DFT results

DFT-LDA predicts that antifluorite disodium selenide (at 1 GPa) has a volume of 23.6 Å³ per atom. Experimentally, Na2Se (Fm-3m) at ambient pressure has a volume of 26.31 Å³/atom (diffraction). GGA-PBEsol gives AlRu intermetallic [P6₃/mmc, hexagonal] (cell parameters taken from AlCu) a density of states within about 0.2 eV of the Fermi level of 0.747 states/eV per atom, a mean Fermi velocity of 4.512 10⁵ m/s, a shear modulus (Hill average) of 118.3 GPa, a Young's modulus (Hill average) of 305.9 GPa, an elastic constant C11 of 420.6 GPa and an elastic constant C12 of 170.8 GPa. In experiments on unstrained AlRu (Pm-3m), the shear modulus is 106 GPa (polycrystal, experimental column of Table 8) and the Young's modulus is 267 GPa. PET-OMAD-S (machine-learned potential) gives cubic caesium silver indium bromide (cell parameters taken from Cs₂AgBiBr₆) a shear modulus (Hill average) of 7.41 GPa, a Young's modulus (Hill average) of 19.61 GPa, an elastic constant C11 of 25.72 GPa, an elastic constant C12 of 14.94 GPa, an elastic constant C44 of 9.17 GPa and a Poisson's ratio (Hill average) of 0.324. PET-OMat-S (machine-learned potential) predicts that beta-cristobalite SiO2 [I-42d] has a mean lattice thermal conductivity at 300 K of 12.96 W/(m K), a lattice thermal conductivity across the c axis at 300 K of 13.53 W/(m K), a lattice thermal conductivity along the c axis at 300 K of 11.83 W/(m K) and a mean lattice thermal conductivity at 300 K with a single isotope of each element of 12.98 W/(m K). When SiO2 (amorphous, fused silica (transparent)) is measured, the thermal conductivity is 1.38 W/(m K). When SiO2 (quartz, P3121) is measured, the thermal conductivity is 0.0621 W/(cm K) (single crystal, in the basal plane, 300 K, recommended values, high purity) and the thermal conductivity is 11.4 W/(m K) (single crystal, along c, 273 K). DFT-LDA gives TiMo₂ intermetallic [P3̄m1, trigonal] a lowest optical phonon at the zone centre (negative if imaginary) of 200.6 cm⁻¹. DFT-LDA predicts that beta-elemental tin [I4₁/amd, tetragonal] has a density of states within about 0.2 eV of the Fermi level of 0.476 states/eV per atom and a mean Fermi velocity of 12.73 10⁵ m/s. r²SCAN gives AuCu2In [P3m1] a density of states within about 0.2 eV of the Fermi level of 0.259 states/eV per atom. GGA-PBE gives rubidium bromide [Fm3̄m, cubic] (cell parameters taken from RbI) a shear modulus (Hill average) of 3.55 GPa, a Young's modulus (Hill average) of 8.16 GPa, an elastic constant C11 of 7.14 GPa, an elastic constant C12 of 2.27 GPa and an elastic constant C44 of 4.57 GPa. Experimentally, unstrained RbBr (NaCl structure, Fm-3m) has a Young's modulus of 16.71 GPa (polycrystal, 298 K, Voigt-Reuss-Hill average of single-crystal constants, from single-crystal elastic constants). Experimentally, unstrained RbBr (rock salt, Fm-3m) has a shear modulus of 6.46 GPa (single crystal, 300 K, Hill average of measured single-crystal constants, ultrasonic pulse). WC predicts that wurtzite zinc monoxide (+1.6% biaxial strain parallel to (0001), zero out-of-plane strain) has an electron effective mass of 0.14 electron masses. In the lab, unstrained ZnO (P63mc) shows an electron mass of 0.24 mₑ. GGA-PBEsol gives CdZnTe2 [P3m1] a volume of 31.1 Å³ per atom. GGA-PBEsol gives Zn₃HgSe₄ (zinc mercury selenide) [P4̄3m, cubic] a shear modulus (Hill average) of 23.50 GPa, a Young's modulus (Hill average) of 62.54 GPa, a highest zone-centre vibration of the computed cell of 210.5 cm⁻¹, an energy of mixing from ZnSe and HgSe in the F-43m structure of 14.96 meV/atom, a Poisson's ratio (Hill average) of 0.331 and a longitudinal speed of sound in a polycrystal of 3.875 km/s. PW91 predicts that calcite calcium carbonate (+1.6% biaxial strain parallel to (0001)) has an energy relative to the unstrained cell of 2.540 meV/atom and a mean in-plane stress, positive in tension of 2.003 GPa.